Computed values

r2SCAN predicts that BaN₂Sn in I4̄2d has a net magnetic moment μ of 0.00 μB/atom.
Experimentally, ReB2 (P63/mmc) has a bulk modulus of 360 GPa (hexagonal ReB2, synchrotron powder XRD in diamond anvil cell). r2SCAN predicts that hexagonal rhenium diboride has a compression modulus of 354 GPa.